Calculated properties

At the r2SCAN+rVV10 level, BaCdTe2 (I4/mcm) shows a formation energy of -1.29 eV per atom.

According to r2SCAN+rVV10, Tl2Ac2SnTe5 (Cm) has a formation energy of -1.10 eV per atom.

At the DFT-r2SCAN level, perovskite CsCdF₃ shows a formation energy of -2.73 eV per atom.

At the DFT-r2SCAN level, LaBiOSe2 (P4/nmm) shows a formation energy of -1.92 eV per atom.

At the DFT-r2SCAN level, orthorhombic BaPd₂Ge (No. 59) shows a formation energy of -0.71 eV per atom.

At the DFT-r2SCAN level, triclinic Rb₂U₃O₈(IO₃)₄ (No. 2) shows a formation energy of -1.78 eV per atom.

At the r2SCAN+rVV10 level, hexagonal ordered MnSe₀.₇₅S₀.₂₅ (No. 187) shows a formation energy of -0.96 eV per atom.

At the DFT-PBE level, orthorhombic Ca₂Pd₂Cd (No. 71) shows a formation energy of -0.67 eV per atom.

At the DFT-r2SCAN level, monoclinic Cs₃CuTiS₄ (No. 13) shows a formation energy of -1.41 eV per atom.

At the DFT-HSE06 level, monoclinic In₂S₃ (No. 8) shows a formation energy of -0.66 eV per atom. In experiments on In2S3 (I41/amd), the formation enthalpy is -360 kJ/mol (298 K, thermochemical tables).

According to r2SCAN+rVV10, rhombohedral TlInTe (No. 166) has a formation energy of -0.28 eV per atom.

According to DFT-r2SCAN, trigonal YZnAlC₂ (No. 156) has a formation energy of -0.26 eV per atom.

At the DFT-r2SCAN level, orthorhombic RbZnAlP₂ (No. 66) shows a formation energy of -0.66 eV per atom.

At the r2SCAN+rVV10 level, YScAu2Sn2 (P-4m2) shows a formation energy of -0.90 eV per atom.

At the r2SCAN+rVV10 level, orthorhombic Pb₃O₂Br₂ (No. 62) shows a formation energy of -1.26 eV per atom. In experiments on it, the formation enthalpy is -738.06 kJ/mol, or -1.0928 eV/atom.

At the r2SCAN+rVV10 level, Pd2TeI2 (Cccm) shows a formation energy of -0.23 eV per atom.

According to DFT-HSE06, rhombohedral BiSbO₃ (No. 160) has a formation energy of -1.07 eV per atom.

According to r2SCAN+rVV10, orthorhombic CsPdTlSb₂ (No. 63) has a formation energy of -0.39 eV per atom.

At the r2SCAN+rVV10 level, monoclinic NbMoO₅Cl (No. 6) shows a formation energy of -2.29 eV per atom.

At the DFT-r2SCAN level, tetragonal SrAu₂Si₂ (No. 129) shows a formation energy of -0.49 eV per atom.

According to DFT-r2SCAN, LiTm2PS2 (R3m) has a formation energy of -2.02 eV per atom.

According to DFT-r2SCAN, tetragonal TiVGe (No. 139) has a formation energy of -0.63 eV per atom.

According to DFT-r2SCAN, monoclinic TiVH₂ (No. 10) has a formation energy of -0.31 eV per atom.

At the DFT-r2SCAN level, hexagonal ScNiP (No. 189) shows a formation energy of -1.23 eV per atom.

According to DFT-r2SCAN, orthorhombic CsBr₂F (No. 26) has a formation energy of -1.49 eV per atom.

At the DFT-HSE06 level, orthorhombic MgPt₃O₆ (No. 65) shows a formation energy of -1.00 eV per atom.

According to DFT-r2SCAN, tetragonal NaGaAl (No. 129) has a formation energy of -0.12 eV per atom.

According to DFT-r2SCAN, MoPt2 (Immm) has a formation energy of -0.39 eV per atom.

At the DFT-r2SCAN level, rhombohedral MgAuO₂ (No. 166) shows a formation energy of -1.46 eV per atom.

According to DFT-r2SCAN, trigonal Na₃ScBr₆ (No. 163) has a formation energy of -1.87 eV per atom.

At the DFT-r2SCAN level, tetragonal LiCoSi₄ (No. 140) shows a formation energy of -0.12 eV per atom.

According to DFT-r2SCAN, rhombohedral Li₃Al₂Nb₃O₁₂ (No. 146) has a formation energy of -2.88 eV per atom.